First-principles data

Task: estimate the PET-OMat-S (machine-learned potential) result for Mg₂SeTe (space group #160).
Answer: average volume per atom 30.6 A^3/atom

Q: What does GW (G0W0@PBEsol) give for YInGa₄N₆ (space group #8)?
A: The theoretical electronic band gap is 2.14 eV.

Experiment gives LaAlO3 (R-3c) a band gap of 5.6 eV (single crystal, optical measurement).
Task: estimate the PBE0@PBE result for rhombohedral LaAlO3 (space group R-3c).
Answer: theoretical min. direct gap 6.761 eV

Q: What does PBE give for AgF₂H (space group #166)?
A: The lowest Γ-point phonon frequency excluding acoustic modes (imaginary reported as negative) is 101.3 cm^-1, the mean clamped-ion dielectric constant is 2.333 and the n_avg (long-wavelength limit, mean over directions) is 1.527.

Task: estimate the PBE result for Cd₂HgS₂Se (space group #156) ((0001) plane strained biaxially by +1.6%).
Answer: average volume per atom 28.0 A^3/atom

Task: estimate the HSE06@PBE result for CsGaTe₂ (space group #15) (-3% biaxial (010) strain at constant perpendicular cell length).
Answer: theoretical min. direct gap 2.215 eV

Task: estimate the PBEsol result for HfSi₃C₄ (space group #6) (at 3 gigapascals).
Answer: cell parameter a 5.433 angstrom, b-axis lattice constant 2.771 angstrom, c-axis length 6.992 angstrom, density 5.244 g cm⁻³, nearest-neighbor distance averaged over all atoms 1.785 angstrom and mean bond length between the Hf site and its 4 nearest neighbours 2.271 angstrom

Q: What does LDA give for C15 TaCo₂ (remark: doubtful: the average over energy may be far from the value at the Fermi level itself, and can even change the other way)?
A: The electronic density of states near the Fermi level (within about 0.2 eV) is 1.587 states/eV per atom and the spin polarization near the Fermi level is -6.59 %.

Task: estimate the PBE result for ZrTiN2 (space group R-3m) (-1.2% biaxial strain in the (0001) plane).
Answer: average volume per atom 10.7 A^3/atom

In experiments on unstrained BP (zinc blende, F-43m), the highest zone-centre phonon is 794 cm⁻¹ (300 K, Raman scattering).
Q: What does r2SCAN give for wurtzite BP ((0001) plane strained biaxially by +1%) (remark: without LO-TO splitting)?
A: The highest-frequency Γ mode without LO–TO splitting is 801 cm^-1.

Q: What does HSE06@PBE give for antifluorite K2Se (space group Fm-3m) (-1.5% biaxial strain in the (001) plane)?
A: The theoretical min. direct gap is 3.207 eV.

Q: What does PBE give for Sr₃Ni₂O₅ (space group #71) (+2.4% biaxial (100) strain at constant perpendicular cell length)?
A: The electronic density of states near the Fermi level (within about 0.2 eV) is 0.534 states/eV per atom, the spin polarization near the Fermi level is -63.30 %, the largest atomic spin magnetic moment is 0.351 Bohr magnetons, the strain-induced change in total energy is 13.26 meV atom⁻¹ and the mean biaxial stress (tension positive) is 6.048 GPa.